MgAg2SiSe4 in I-42m, substitutional germanium impurity at the silicon site, substitution level 1/4 by PBE0 → calculated widest gap near the Fermi level 2.261 eV, calculated gap between filled and empty levels 2.261 eV
NaAgIn2Te4 in I-4, substitutional zinc impurity at the silver site, substitution level 1/4 by hybrid DFT (HSE06) → calculated widest gap near the Fermi level 1.147 eV, calculated gap between filled and empty levels 0.000 eV
YTlSeTe in P-6m2, neutral native selenium interstitial, 32-atom simulation cell by DD-RSH-CAM → calculated widest gap near the Fermi level 1.525 eV, calculated gap between filled and empty levels 1.525 eV
MnBiSe2I in C2/m, substitutional silicon impurity at the bismuth site, 25% Si substitution by hybrid DFT (HSE06) (remark: not the ground state) → calculated widest gap near the Fermi level 1.510 eV, calculated gap between filled and empty levels 1.510 eV, net spin moment of the cell 19 μB, largest spin moment on one atom 4.525 μB
KTcCl3 in Cc by DD-RSH-CAM → calculated widest gap near the Fermi level 5.330 eV, calculated gap between filled and empty levels 5.330 eV
Hg2Zn6S5Se3 in R3m, neutral S vacancy (site 2 of 5), 48-atom cell by DFT (r2SCAN) → calculated widest gap near the Fermi level 0.433 eV, calculated gap between filled and empty levels 0.433 eV
tetragonal SrTiO3, substitutional gold impurity at the titanium site, substitution level 1/8 by hybrid DFT (HSE06) → calculated widest gap near the Fermi level 0.893 eV, calculated gap between filled and empty levels 0.000 eV; vs measured: undoped SrTiO3 (perovskite, I4/mcm): band gap = 3.26 eV (single crystal, 3 K, optical absorption)
Al4PAs3 in Pm, neutral Al vacancy (site 3 of 4), 32-atom cell by rVV10 (remark: doubtful: the moment doesn't fit the electron count, so bands are partly filled on this k-mesh) → calculated widest gap near the Fermi level 1.394 eV, calculated gap between filled and empty levels 0.000 eV
MgCd3Se4 in P3m1 by mBEEF → calculated widest gap near the Fermi level 1.656 eV, calculated gap between filled and empty levels 1.656 eV
2H-YCuO2 in P63/mmc, Ti substituting for Y, 1 in 8 by SOGGA → calculated widest gap near the Fermi level 1.958 eV, calculated gap between filled and empty levels 0.208 eV; vs measured: undoped YCuO2 (phase not stated): optical gap = 3.5 eV
Rb2Zn3S4 in Ibam, substitutional selenium impurity at the sulfur site, substitution level 1/16 by DFT (r2SCAN) → calculated widest gap near the Fermi level 3.239 eV, calculated gap between filled and empty levels 3.239 eV
In3GaAs2Sb2 in Amm2, substitutional aluminum impurity at the indium site (site 2 of 2), substitution level 1/12 by CAM-B3LYP (remark: doubtful) → calculated widest gap near the Fermi level 1.916 eV, calculated gap between filled and empty levels 1.916 eV
MgZn2Te3 in P21, Al substituting for Mg, 1 in 4 by hybrid DFT (HSE06) (remark: doubtful: the run may have ended in a false, metastable or unconverged electronic or spin state) → calculated widest gap near the Fermi level 1.978 eV
Sr2Bi2O7 in Imma by RS-DDH → calculated widest gap near the Fermi level 2.257 eV, calculated gap between filled and empty levels 2.257 eV
Cs2NaLi3As2 in Pm, neutral lithium vacancy (next to 3 As, 1 Li and 2 Na), 32-atom simulation cell by hybrid DFT (HSE06) → calculated widest gap near the Fermi level 1.134 eV, calculated gap between filled and empty levels 0.000 eV
CaSeO4 in Cmce, substitutional sulfur impurity at the oxygen site (site 1 of 3), substitution level 1/16 by optB88-vdW → calculated widest gap near the Fermi level 2.710 eV, calculated gap between filled and empty levels 2.710 eV
SnS2 in Fd-3m by DD-PBE0 → calculated widest gap near the Fermi level 2.182 eV, calculated gap between filled and empty levels 2.182 eV; vs measured: SnS2 (hexagonal, P-3m1): band gap = 2.3 eV
MgCuVO4 in Cmcm by hybrid DFT (HSE06) → calculated widest gap near the Fermi level 2.809 eV, calculated gap between filled and empty levels 2.809 eV
S in P3_2, substitutional lithium impurity (site 2 of 2), substitution level 1/27 by HSE06+D3(BJ) → calculated widest gap near the Fermi level 1.274 eV, calculated gap between filled and empty levels 0.946 eV, net spin moment of the cell 1 μB, largest spin moment on one atom 0.239 μB; vs measured: undoped S (Fddd): band gap = 2.6 eV (300 K)
BaMg2Sb2 in I4/mmm by vdW-DF-cx → calculated widest gap near the Fermi level 0.472 eV, calculated gap between filled and empty levels 0.472 eV
cubic AlAs by hybrid DFT (HSE06) → calculated widest gap near the Fermi level 2.119 eV, calculated gap between filled and empty levels 2.119 eV; vs measured: band gap = 2.16 eV (298 K)
chalcopyrite CuAlTe2, substitutional zinc impurity at the copper site, substitution level 1/8 by DFT (LDA) → calculated widest gap near the Fermi level 1.064 eV, calculated gap between filled and empty levels 0.000 eV; vs measured: undoped CuAlTe2 (I-42d): band gap = 2.06 eV
Ag2BiAlS4 in Pmn2_1 by vdW-DF2 → calculated widest gap near the Fermi level 1.212 eV, calculated gap between filled and empty levels 1.212 eV
Sn2PtS3Se3 in P3m1, substitutional germanium impurity at the tin site (site 2 of 2), substitution level 1/8 by HSE06+D3(BJ) → calculated widest gap near the Fermi level 0.540 eV, calculated gap between filled and empty levels 0.540 eV
RbCa2Cl5 in Immm, neutral copper interstitial, 32-atom simulation cell by hybrid DFT (HSE06) → calculated widest gap near the Fermi level 3.478 eV, calculated gap between filled and empty levels 0.714 eV, net spin moment of the cell 1 μB, largest spin moment on one atom 0.103 μB
demicheleite-(Cl) (BiSCl) in Pnma, Pb substituting for Bi, 1 in 8 by r2SCAN+D3(BJ) → calculated widest gap near the Fermi level 2.053 eV, calculated gap between filled and empty levels 0.000 eV; vs measured: undoped BiSCl (SbSI type, Pnma): band gap = 1.89 eV
ZrTi2O6 in C2 by DFT (LDA) → calculated widest gap near the Fermi level 3.708 eV, calculated gap between filled and empty levels 3.708 eV
Ba2MgS2I2 in I4/mmm, substitutional chlorine impurity at the iodine site, substitution level 1/18 by r2SCAN0 → calculated widest gap near the Fermi level 4.288 eV, calculated gap between filled and empty levels 4.288 eV
CaLa2Se4 in P2/m by TPSSh → calculated widest gap near the Fermi level 1.911 eV, calculated gap between filled and empty levels 1.911 eV
AgFeZr2F11 in C2/m, Lu substituting for Zr, 1 in 4 by DFT (r2SCAN) → calculated widest gap near the Fermi level 0.891 eV, calculated gap between filled and empty levels 0.000 eV
La2Zr2O7 in Fd-3m by DD-r2SCANH → calculated widest gap near the Fermi level 6.471 eV, calculated gap between filled and empty levels 6.471 eV
ordered Hg0.375Zn0.625Te in Cm, substitutional aluminum impurity at the zinc site (site 3 of 4), substitution level 1/10 by hybrid DFT (HSE06) → calculated widest gap near the Fermi level 1.008 eV, calculated gap between filled and empty levels 0.000 eV